Calculated properties

Compound; Space group; Case; measured; Method; Remark; Calculated lowest direct band-gap energy E_dir [eV]
In₇GaSe₅S₃; Pm; 2D form, 2L; -; r2SCAN+rVV10; -; 1.616
SrMg₂O₃ (100); Immm; thickness t = 5.0 Å; -; DFT (PBEsol); -; 1.491
CaF₂ (311); Fm-3m; thickness t = 4.9 Å; bulk CaF2 (Fm-3m): smallest direct gap 12.1 eV (far-UV reflectance); HSE06 hybrid DFT; -; 6.975
MgCdS₂; Pna2₁; -; -; WC; -; 2.100
Fr₂TeS₂ (110); Cmc2₁; thickness t = 19.2 Å; -; r2SCAN meta-GGA; -; 1.673
KCaSbI₆ (11-20); P312; thickness t = 7.8 Å; -; HSE06 hybrid DFT; -; 3.207
HgAsP; -; film with its surfaces parallel to the (11-20) planes, approximately 9 Å thick, indexed in the ordered unit cell, with N on the outermost P sites; -; DFT (PBEsol); -; 0.384
Na₄CdAs₂; R-3m; -; -; DFT-LDA; -; 0.476
Ga3B2P3Sb2; R3m; (11-20) surface, 5.6 Å film; -; DFT (PBEsol); -; 0.234
Cd₅S₂Te₃ (100); Imm2; thickness t = 4.4 Å; -; HSE06 hybrid DFT; -; 2.897
ScIrO₄ (001); P2₁/c; thickness t = 3.5 Å; -; HSE06 hybrid DFT; -; 1.845
HfTiSe₄; Imma; -; -; HSE06 hybrid DFT; -; 0.188
BaSr₅O₆ (010); C2/m; thickness t = 5.5 Å; -; r2SCAN meta-GGA; -; 1.239
Nb2Sn3S6Se4; Cm; sheet, 1 layer; -; HSE06+D3(BJ); -; 0.680
GeTe; P2₁2₁2₁; -; -; HLE17; -; 0.974
Mo₃Re₂S₁₀; Cm; -; -; HSE06+D3(BJ); doubtful; 0.661